Simulation summary

MACE-MPA-0 (machine-learned potential) gives GeTiCSn (Pmm2) (remark: doubtful: it relaxed to a cell whose proportions differ from the given one's by over 8%; without LO-TO splitting) a maximum zone-center phonon frequency (no LO-TO splitting) of 547 cm⁻¹.

r²SCAN predicts that ScAl2N3 (scandium aluminum nitride) (P63mc) (using the GaAl2N3 cell parameters) (remark: without LO-TO splitting) has a maximum zone-center phonon frequency (no LO-TO splitting) of 912 cm⁻¹.

PET-OMAD-S (machine-learned potential) gives InB3Sb4 (Pmm2) (remark: without LO-TO splitting) a maximum zone-center phonon frequency (no LO-TO splitting) of 603 cm⁻¹.

GFN1-xTB (tight binding) predicts that Ge7Si3 (R3m) (remark: without LO-TO splitting) has a maximum zone-center phonon frequency (no LO-TO splitting) of 376 cm⁻¹.

LDA gives In4PAs3 (Pmm2) (ε_biax = +3.6% in the (001) plane) (remark: without LO-TO splitting) a maximum zone-center phonon frequency (no LO-TO splitting) of 301 cm⁻¹.

MACE-MPA-0 (machine-learned potential) gives silver(II) oxide (AgO) (P42/mmc) (remark: without LO-TO splitting) a maximum zone-center phonon frequency (no LO-TO splitting) of 413 cm⁻¹.

SevenNet-l3i5 (machine-learned potential) gives Cs4TlF5 (cesium thallium fluoride) (C2/m) (remark: without LO-TO splitting) a maximum zone-center phonon frequency (no LO-TO splitting) of 202 cm⁻¹.

PBEsol gives NbZrN2 (niobium zirconium nitride) (P4/mmm) (remark: without LO-TO splitting) a maximum zone-center phonon frequency (no LO-TO splitting) of 533 cm⁻¹.

PBEsol predicts that MoSiC2 (P3m1) (under uniaxial strain of +3% in the [0001] direction, other dimensions fixed) (remark: without LO-TO splitting) has a maximum zone-center phonon frequency (no LO-TO splitting) of 763 cm⁻¹.

WC predicts that Ni2PCl (P-4m2) (ε_biax = +3% in the (001) plane) (remark: without LO-TO splitting) has a maximum zone-center phonon frequency (no LO-TO splitting) of 497 cm⁻¹.

PET-OMat-S+D3(BJ) (machine-learned potential) gives Sb2STe2 (R3m) (under 6 GPa) (remark: without LO-TO splitting) a maximum zone-center phonon frequency (no LO-TO splitting) of 208 cm⁻¹.

PBEsol predicts that wurtzite SiGe (under uniaxial strain of -2.25% in the [1-100] direction) (remark: doubtful: the cells may be in different spin or electronic states, so their differences needn't come from the stated change; without LO-TO splitting) has a maximum zone-center phonon frequency (no LO-TO splitting) of 412 cm⁻¹. Experiment gives Si0.5Ge0.5 (diamond-type random alloy, Fd-3m) a highest zone-centre phonon of 490 cm⁻¹ (film, 300 K, Raman scattering).